r2SCAN run on Si2GeSn (space group Pmm2, No. 25) (remark: without LO-TO splitting) finished: highest-frequency Γ mode without LO–TO splitting = 451 1/cm
revPBE run on InGaN2 (space group P-4m2, No. 115) (remark: without LO-TO splitting) finished: highest-frequency Γ mode without LO–TO splitting = 575 1/cm
PBE run on Mg3NF3 (space group Pm-3m, No. 221), +2.4% biaxial strain in the (111) plane, other dimensions held (remark: without LO-TO splitting) finished: highest-frequency Γ mode without LO–TO splitting = 534 1/cm
PBE run on Al2PN (space group P-4m2, No. 115) (remark: without LO-TO splitting) finished: highest-frequency Γ mode without LO–TO splitting = 510 1/cm
PBEsol run on AlB2-type zirconium diboride (space group P6/mmm, No. 191), at 10 GPa (remark: without LO-TO splitting) finished: highest-frequency Γ mode without LO–TO splitting = 830 1/cm
PET-OMat-S (machine-learned potential) run on antifluorite magnesium stannide, +2% biaxial strain in the (001) plane (remark: without LO-TO splitting) finished: highest-frequency Γ mode without LO–TO splitting = 212 1/cm [measured: unstrained Mg2Sn (antifluorite, Fm-3m): highest zone-centre phonon 221 cm⁻¹ (ceramic, 300 K, Raman spectroscopy)]
PBEsol run on TaSbS2 (space group P-6m2, No. 187) (remark: without LO-TO splitting) finished: highest-frequency Γ mode without LO–TO splitting = 387 1/cm
PET-OMAD-S (machine-learned potential) run on rock salt lithium bromide, at 5 GPa (remark: without LO-TO splitting) finished: highest-frequency Γ mode without LO–TO splitting = 247 1/cm [measured: LiBr (Fm-3m): highest zone-centre phonon 170 cm⁻¹ (film, far-infrared transmission)]
PBE run on delta-titanium hydride (space group Fm-3m, No. 225) (remark: without LO-TO splitting) finished: highest-frequency Γ mode without LO–TO splitting = 1286 1/cm
PBEsol run on zinc germanium nitride (space group R-3m, No. 166), -3.6% biaxial strain in the (0001) plane (remark: without LO-TO splitting) finished: highest-frequency Γ mode without LO–TO splitting = 676 1/cm [measured: unstrained ZnGeN2 (Pna21): highest zone-centre phonon 785.9 cm⁻¹ (single crystal, polarized micro-Raman)]
PET-MAD-S 1.6 (machine-learned potential) run on D022 niobium trialuminide, -1% uniaxial strain along [110] (remark: without LO-TO splitting) finished: highest-frequency Γ mode without LO–TO splitting = 366 1/cm
PBEsol run on copper indium oxide (space group I-42d, No. 122) (remark: without LO-TO splitting) finished: highest-frequency Γ mode without LO–TO splitting = 512 1/cm [measured: CuInO2 (3-layer polytype, R-3m): highest zone-centre phonon 678 cm⁻¹ (powder, Raman)]
PBEsol run on zinc blende beryllium sulfide (space group F-43m, No. 216), at 9 GPa (remark: without LO-TO splitting) finished: highest-frequency Γ mode without LO–TO splitting = 645 1/cm
PBEsol run on AgCu2Al (space group P-3m1, No. 164) (remark: without LO-TO splitting) finished: highest-frequency Γ mode without LO–TO splitting = 322 1/cm
PBE run on B1 hafnium carbide (remark: without LO-TO splitting) finished: highest-frequency Γ mode without LO–TO splitting = 427 1/cm
PBEsol run on InAl (space group Fd-3m, No. 227) (remark: without LO-TO splitting) finished: highest-frequency Γ mode without LO–TO splitting = 146 1/cm
LDA run on galena (PbS) (space group Fm-3m), at 3 GPa (remark: doubtful; without LO-TO splitting) finished: highest-frequency Γ mode without LO–TO splitting = 103 1/cm [measured: PbS (Fm-3m) at ambient pressure: highest zone-centre phonon 65.04 cm⁻¹ (300 K, zone-centre TO phonon)]
PBE run on TiMoN2 (space group Imm2) (remark: without LO-TO splitting) finished: highest-frequency Γ mode without LO–TO splitting = 611 1/cm
PBEsol run on Ta2MoN3 (space group P-6m2) (remark: without LO-TO splitting) finished: highest-frequency Γ mode without LO–TO splitting = 601 1/cm
PBEsol run on 3R-copper aluminum oxide (remark: without LO-TO splitting) finished: highest-frequency Γ mode without LO–TO splitting = 753 1/cm [measured: highest zone-centre phonon 767.2 cm⁻¹ (rhombohedral delafossite, Raman spectroscopy)]
PBEsol run on CaMg2Sb2 (space group P-3m1, No. 164), +0.5% biaxial strain in the (0001) plane (remark: without LO-TO splitting) finished: highest-frequency Γ mode without LO–TO splitting = 243 1/cm
PET-OMat-S (machine-learned potential) run on AgCuRu (space group P3m1) (remark: without LO-TO splitting) finished: highest-frequency Γ mode without LO–TO splitting = 221 1/cm
PBEsol run on YCo2Si2 (space group I4/mmm) (remark: without LO-TO splitting) finished: highest-frequency Γ mode without LO–TO splitting = 416 1/cm
r2SCAN run on HfTiSi4 (space group F222, No. 22) (remark: without LO-TO splitting) finished: highest-frequency Γ mode without LO–TO splitting = 403 1/cm
LDA run on K4ZnAs2 (space group R-3m, No. 166) (remark: without LO-TO splitting) finished: highest-frequency Γ mode without LO–TO splitting = 337 1/cm
PBEsol run on LiC (space group Immm, No. 71), at 4 GPa (remark: without LO-TO splitting) finished: highest-frequency Γ mode without LO–TO splitting = 1904 1/cm [measured: LiC (Immm) at ambient pressure: highest zone-centre phonon 1872 cm⁻¹ (powder, Raman at room temperature)]
PBEsol run on TiRhAl2 (space group P4/mmm, No. 123), on the lattice of TiAgAl2 (remark: without LO-TO splitting) finished: highest-frequency Γ mode without LO–TO splitting = 353 1/cm
PET-OMAD-S (machine-learned potential) run on A15 V3Pt (space group Pm-3n, No. 223) (remark: without LO-TO splitting) finished: highest-frequency Γ mode without LO–TO splitting = 297 1/cm
PBEsol run on B2 HfRu (space group Pm-3m) (remark: without LO-TO splitting) finished: highest-frequency Γ mode without LO–TO splitting = 172 1/cm
PBEsol run on rock salt cesium hydride (remark: without LO-TO splitting) finished: highest-frequency Γ mode without LO–TO splitting = 402 1/cm
PET-MAD-S 1.6 (machine-learned potential) run on Cu3Au-type ScPt3 (remark: without LO-TO splitting) finished: highest-frequency Γ mode without LO–TO splitting = 212 1/cm
PBEsol run on Ca3Al2Si2 (space group Immm) (remark: without LO-TO splitting) finished: highest-frequency Γ mode without LO–TO splitting = 426 1/cm